Simulation summary

| Compound | Symmetry | Functional | Volume [Å³ per atom] | measured |
|---|---|---|---|---|
| ZrWAg2S4 | P3m1 | vdW-DF | 20.5 | - |
| Co3 Hf1 P2 | P6/mmm | revPBE | 12.6 | - |
| Cs3 F5 Mn1 | P4/mbm | PBE+U | 24.7 | - |
| In | Fm-3m | GGA-PBEsol | 25.6 | In (I4/mmm): volume 26.14 Å³/atom (diffraction) |